According to hybrid DFT (HSE06), F5 Sr1 Tm1 in C2/c (remark: 4f levels left out) has a calculated min. direct gap of 9.60 eV. At the hybrid DFT (HSE06) level, Bi1 Li3 Te3 in R-3 shows a calculated min. direct gap of 2.44 eV and a calculated band gap including spin-orbit coupling of 1.35 eV. At the DFT (r2SCAN) level, Hf1 N1 in P63/mmc shows an atomic volume of 11.8 Å³ per atom. In experiments on Hf1 N1 (Fm-3m), the volume is 11.53 Å³/atom (diffraction). According to DFT (PBEsol), the (010) surface of Ge4 Hf4 Ni1 in Pnma (no spin) has an E_surf of 1.80 J/m². According to DFT (r2SCAN), the (201) surface of Be1 Co5 Fe2 in Pbam has an E_surf of 2.48 J/m². At the HSE06 with spin-orbit coupling where it matters, averaged at 300 K, over all directions level, stannite Cu2ZnGeS4 in I-42m shows an average hole effective mass (HSE06) of 0.82 mₑ. At the RPA, on RPBE's structures level, the (001) surface of Ag1 Au5 Si1 in P4/mmm shows a CO adsorption energy (RPA) of 0.21 eV. According to DFT (r2SCAN), L12-ordered Cu3Ag has a shear modulus G of 44 GPa and a modulus of elasticity of 119 GPa. According to DFT (r2SCAN), the (116) surface of Ni1 V1 in I41/amd has an E_surf of 2.55 J/m². According to r2SCAN+rVV10, K3NaSe2 in Ibam has a magnetic moment per atom of 0.00 μB/atom. According to r2SCAN+rVV10, the (101) surface of Sc3InS in Pnma has a work function Φ of 3.42 eV. At the r2SCAN+rVV10 level, the (010) surface of As1 La1 O4 in P21/c (remark: perhaps lowered by a distortion) shows an E_surf of 0.96 J/m². According to G0W0 with the Bethe-Salpeter equation (from r2SCAN), Ba3 O7 Sr4 in Immm has a calculated optical gap E_opt from G_0W_0 plus the Bethe-Salpeter equation of 3.97 eV, a lowest direct excitonic transition energy from G₀W₀ and the Bethe–Salpeter equation of 3.98 eV and a calculated exciton binding energy Eb accounted for in the optical band gap of 0.51 eV. At the DFT (r2SCAN) level, the (210) surface of Zr2Co2Zn in P4/mbm shows an E_surf of 1.89 J/m². According to DFT (r2SCAN), P1 Si1 Y2 in Cmcm has an incompressibility of 88 GPa. At the DFT (r2SCAN) level, B3 Be3 F4 Na1 O9 Sr3 in R3m shows an incompressibility of 83 GPa. At the r2SCAN+rVV10 level, Te5 Ti1 in Cmcm shows an E_form of -0.41 eV per atom. According to G0W0 with spin-orbit coupling, Li1 S3 Sr1 Y1 in C2/m has a calculated energy gap of 3.32 eV. According to hybrid DFT (HSE06), AgInMo2O8 in C2 has a calculated energy gap of 1.23 eV. In experiments on AgInMo2O8 (phase not stated), the optical gap is 2.25 eV (powder, nanostructure, hydrothermal nanosheets, UV-vis diffuse reflectance). At the r2SCAN+rVV10 level, the (151) surface of Bi1 Ge1 Pr1 in Cmcm shows a work function Φ of 4.12 eV. At the hybrid DFT (HSE06) level, Ni9 O10 Zn1 in P-1 shows an E_form of -1.47 eV per atom. According to DFT (r2SCAN), Sr2MgH6 in P-3m1 has an atomic volume of 12.1 Å³ per atom. At the hybrid DFT (HSE06) level, CdI2-type MnI2 shows a calculated energy gap of 3.63 eV. Experiment gives MnI2 (P-3m1) a band gap of 4.4 eV (film, 1 layer, scanning tunnelling microscopy and spectroscopy). According to r2SCAN+rVV10, Sr2SnSe4 in Ama2 has a ρ_calc of 4.81 g/cm^3, a signed distance to the hull of all other phases (positive above) of 13 meV per atom and a cohesive energy of 4.14 eV per atom.